{"formula": "LiCu2Si", "sg": "Fm-3m, #225", "case": "at a pressure of 5 GPa", "xc": "DFT-LDA", "remark": "without LO-TO splitting", "highest zone-center phonon frequency [cm⁻¹]": 481}
{"formula": "InAl4SbAs4", "sg": "R3m, #160", "case": "(11-20)-plane biaxial strain: -1%", "xc": "r2SCAN meta-GGA", "remark": "without LO-TO splitting", "highest zone-center phonon frequency [cm⁻¹]": 387}
{"formula": "La4CSeS2", "sg": "P2/m", "xc": "PET-MAD-S 1.6 (machine-learned potential)", "remark": "without LO-TO splitting", "highest zone-center phonon frequency [cm⁻¹]": 334}
{"formula": "ZnO", "case": "(10-10)-plane biaxial strain: -1%", "measured": "ZnO (P63mc): highest zone-centre phonon = 552 cm⁻¹ (the silent B1 mode, at 10 K, by inelastic neutron scattering, on a single crystal)", "xc": "r2SCAN meta-GGA", "remark": "without LO-TO splitting", "highest zone-center phonon frequency [cm⁻¹]": 548}
{"formula": "AgGa3As2Se2", "sg": "P-4m2, #115", "case": "(110)-plane biaxial strain: -1.2%", "xc": "r2SCAN meta-GGA", "remark": "without LO-TO splitting", "highest zone-center phonon frequency [cm⁻¹]": 279}
{"formula": "InHgBi2Sb2", "sg": "Pm", "xc": "HSE06 hybrid DFT", "remark": "without LO-TO splitting", "highest zone-center phonon frequency [cm⁻¹]": 125}
{"formula": "Rb2AuI", "sg": "Cmcm", "xc": "DFT (PBEsol)", "remark": "without LO-TO splitting", "highest zone-center phonon frequency [cm⁻¹]": 101}
{"formula": "SrCaO2", "sg": "R-3m, #166", "xc": "r2SCAN meta-GGA", "remark": "without LO-TO splitting", "highest zone-center phonon frequency [cm⁻¹]": 457}
{"formula": "C2Cl4S2", "sg": "P21/c, #14", "case": "at a pressure of 1.5 GPa", "xc": "HSE06+D3(BJ)", "remark": "without LO-TO splitting", "highest zone-center phonon frequency [cm⁻¹]": 892}
{"formula": "Rb2PdF5", "sg": "P4/mmm, #123", "case": "at a pressure of 2.5 GPa", "xc": "PET-MAD-S 1.6 (machine-learned potential)", "remark": "without LO-TO splitting", "highest zone-center phonon frequency [cm⁻¹]": 552}
{"formula": "Sr2AlIn3", "sg": "Cm, #8", "xc": "MACE-MPA-0 (machine-learned potential)", "remark": "without LO-TO splitting", "highest zone-center phonon frequency [cm⁻¹]": 215}
{"formula": "pyrite-type PbO2", "measured": "PbO2 (P42/mnm): highest zone-centre phonon = 653 cm⁻¹ (Raman)", "xc": "DFT-LDA", "remark": "without LO-TO splitting", "highest zone-center phonon frequency [cm⁻¹]": 556}
{"formula": "TiVN", "sg": "P4/nmm, #129", "xc": "MACE-MPA-0 (machine-learned potential)", "remark": "without LO-TO splitting", "highest zone-center phonon frequency [cm⁻¹]": 592}
{"formula": "Sc2Al3", "sg": "P4/m, #83", "xc": "HSE06 hybrid DFT", "remark": "without LO-TO splitting", "highest zone-center phonon frequency [cm⁻¹]": 309}
{"formula": "Sc2C", "sg": "P-3m1", "case": "+1% biaxial strain in the (0001) plane", "xc": "WC", "remark": "without LO-TO splitting", "highest zone-center phonon frequency [cm⁻¹]": 462}
{"formula": "BaHgSbH", "sg": "P4/nmm, #129", "xc": "DFT (PBEsol)", "remark": "without LO-TO splitting", "highest zone-center phonon frequency [cm⁻¹]": 688}
{"formula": "TiSiO4", "sg": "F-43m", "xc": "DFT (PBEsol)", "remark": "without LO-TO splitting", "highest zone-center phonon frequency [cm⁻¹]": 1073}
{"formula": "In2AlGaSe4", "sg": "I-42m, #121", "xc": "DFT (PBEsol)", "remark": "without LO-TO splitting", "highest zone-center phonon frequency [cm⁻¹]": 382}
{"formula": "Ca4AlAs", "sg": "P4/mmm", "xc": "BEEF-vdW", "remark": "without LO-TO splitting", "highest zone-center phonon frequency [cm⁻¹]": 228}
{"formula": "K2SrSnS4", "sg": "I-42m, #121", "case": "(001) in-plane biaxial strain of -4.5%, no out-of-plane cell relaxation", "xc": "r2SCAN meta-GGA", "remark": "without LO-TO splitting", "highest zone-center phonon frequency [cm⁻¹]": 339}
{"formula": "CaVO2H", "sg": "P4/mmm, #123", "xc": "SOGGA", "remark": "not the ground state; doubtful; without LO-TO splitting", "highest zone-center phonon frequency [cm⁻¹]": 1747}
{"formula": "In4NAs3", "sg": "Amm2, #38", "case": "(001) in-plane biaxial strain of -2.25%, no out-of-plane cell relaxation", "xc": "DFT (PBEsol)", "remark": "without LO-TO splitting", "highest zone-center phonon frequency [cm⁻¹]": 459}
{"formula": "MoRh2Cu", "sg": "I4/mmm, #139", "xc": "DFT (PBEsol)", "remark": "without LO-TO splitting", "highest zone-center phonon frequency [cm⁻¹]": 223}
{"formula": "Nb3W5", "sg": "Im-3m, #229", "case": "fixed V3W5 cell", "xc": "PET-OMat-S (machine-learned potential)", "remark": "without LO-TO splitting", "highest zone-center phonon frequency [cm⁻¹]": 320}
{"formula": "MnTiF6", "sg": "Fm-3m, #225", "case": "ε_[111] = -2%, uniaxial", "xc": "MACE-MPA-0 (machine-learned potential)", "remark": "without LO-TO splitting", "highest zone-center phonon frequency [cm⁻¹]": 631}
{"formula": "V5Co", "sg": "P4/mmm", "xc": "PET-OMat-S (machine-learned potential)", "remark": "without LO-TO splitting", "highest zone-center phonon frequency [cm⁻¹]": 291}
{"formula": "TaMoIr2", "sg": "I-4m2", "case": "on the lattice of TaFeIr2", "xc": "HSE06 hybrid DFT", "remark": "without LO-TO splitting", "highest zone-center phonon frequency [cm⁻¹]": 220}
{"formula": "BeCd3Te4", "sg": "P3m1, #156", "xc": "SevenNet-0 (machine-learned potential)", "remark": "without LO-TO splitting", "highest zone-center phonon frequency [cm⁻¹]": 431}
{"formula": "W2O2I7Br", "sg": "P1", "xc": "rVV10", "remark": "without LO-TO splitting", "highest zone-center phonon frequency [cm⁻¹]": 779}
{"formula": "Ba3B2Ti3O12", "sg": "P-62m, #189", "xc": "r2SCAN meta-GGA", "remark": "without LO-TO splitting", "highest zone-center phonon frequency [cm⁻¹]": 1327}
{"formula": "TiCuAl2", "sg": "P4/mmm, #123", "xc": "PET-OMAD-S (machine-learned potential)", "remark": "without LO-TO splitting", "highest zone-center phonon frequency [cm⁻¹]": 364}
{"formula": "L12 FePt3", "xc": "PET-OMat-S (machine-learned potential)", "remark": "not the ground state; without LO-TO splitting", "highest zone-center phonon frequency [cm⁻¹]": 180}